DFT results

| Formula | Symmetry | Case | lab value | Method | Remark | Calculated energy gap [eV] |
|---|---|---|---|---|---|---|
| TiRuAl2 | F-43m | - | - | HSEsol | - | 0.85 |
| SO2 (sulphur dioxide) | Pmc2_1 | - | - | HSE06+D3 | - | 6.17 |
| ZrS2 (zirconium disulfide) | R-3m | +2% biaxial strain in the (0001) plane, other dimensions held | unstrained ZrS2 (1T, P-3m1): band gap 1.68 eV | PBE0 | - | 2.42 |
| CdBe2S2Se | Imm2 | -0.8% uniaxial strain along [100] | - | DD-r²SCANH | - | 3.09 |
| CsRbBr2F2 | I4mm | at 1 GPa | - | LDA | - | 2.16 |
| Ge6STe5 | P-3m1 | - | - | HSE06 | - | 0.46 |
| Cd6S3Se2Te | P3m1 | - | - | r2SCAN | - | 0.34 |
| FeCu2Zn4 | I4/mmm | - | - | PBEsol | - | 0.00 |
| TiNH | F-43m | - | - | HLE17 | - | 0.72 |
| BSi2As | I-42d | +1.5% biaxial strain in the (001) plane | - | HSE06 | - | 0.60 |
| Li2ZnGeTe4 | I-4 | - | - | BLYP | - | 0.85 |
| 1T-palladium disulfide | P-3m1 | on the lattice of PdSe2 | unstrained PdS2 (Pbca): band gap 0.7 eV | HSE06+D3(BJ) | - | 0.00 |
| BaMgOPo | P63mc | +3% biaxial strain in the (0001) plane | - | r²SCAN+D4 | - | 2.49 |
| chalcopyrite silver indium telluride | - | +1.5% uniaxial strain along [110] | unstrained AgInTe2 (I-42d): band gap 0.96 eV | PBEsol+D3(BJ) | doubtful: the gap is so narrow that the bands may be crossed or inverted | 0.14 |
| Y2SSeH2 | P-3m1 | - | - | HSE06 | - | 2.82 |
| Na2AuPO4 | I-42m | on the lattice of Na2AgPO4 | - | HSE06 | - | 1.98 |
| Si4CGe3 | Amm2 | at 12 GPa | - | PBEsol | - | 0.00 |
| Zn2VO4 | Fd-3m | - | - | PBEsol | - | 0.00 |
| AgAu2TeSe3I | Cm | - | - | RS-DDH | - | 1.33 |
| TlMnF6 | R-3 | - | - | r²SCAN+rVV10 | - | 0.00 |
| Mg2AlBiO6 | R3 | - | - | HSE06 | - | 3.06 |
| RbGaGeBr6 | P312 | - | - | PBEsol | - | 1.89 |
| InAlPAs | Cm | - | - | HISS+SOC | - | 2.23 |
| TiPtZnIn | F-43m | on the lattice of TiNiZnIn | - | HSE06 | - | 0.00 |
| BeAg2SiS4 | I-4 | - | - | DD-r²SCANH | - | 3.85 |
| CaZn3Al | I4mm | at 2 GPa | - | TASK | - | 0.00 |
| LaScNi2Al2 | P-3m1 | - | - | HSE06 | - | 0.00 |
| ScPdAg | Cmcm | +4.5% shear strain between [010] and [100] | - | HSE06 | - | 0.00 |
| ordered Cs0.5K1.5AgSb | Pm | - | - | HSE06 | - | 1.56 |
| F (fluorine) | Fmmm | at 2 GPa | - | HISS | - | 6.79 |
| ordered Ge0.1Sn0.9 | R3m | -1.5% biaxial strain in the (0001) plane | - | HISS | - | 0.00 |
| ordered MgSe0.125S0.125Te0.75 | Pm | - | - | HLE17 | - | 3.32 |